AgTi2 in No. 139
functional: PBE
volume: 17.4 Å³/atom

α-Ge
functional: r2SCAN
volume: 22.8 Å³/atom
observed: volume = 22.63 Å³/atom (298 K, diffraction)

SnTiO4 in P312
functional: r2SCAN
volume: 24.6 Å³/atom

ScCd3 in P63/mmc
functional: PET-OMat-S (machine-learned potential)
volume: 21.7 Å³/atom
observed: volume = 21.05 Å³/atom (diffraction)

TaWMo in Cmmm
functional: PET-MAD-S 1.6 (machine-learned potential)
volume: 16.5 Å³/atom

Heusler SnAg2Li in No. 225
functional: PBEsol
volume: 17.5 Å³/atom
observed: volume = 17.90 Å³/atom (293 K, diffraction)

ZrTi2Se4Te2 in No. 12
functional: PBE+D3(BJ)
volume: 23.4 Å³/atom

SnPb4Se5 in No. 166
functional: PBE
volume: 29.6 Å³/atom

In4Sc3Y5N12 in No. 119
functional: r2SCAN
volume: 13.2 Å³/atom

SnTiHf4Si2O16 in No. 115
functional: PBE
volume: 11.9 Å³/atom

SiGe5C2 in No. 111
functional: PBEsol
volume: 16.5 Å³/atom

ScTaS6 in Pm
functional: LDA
volume: 18.2 Å³/atom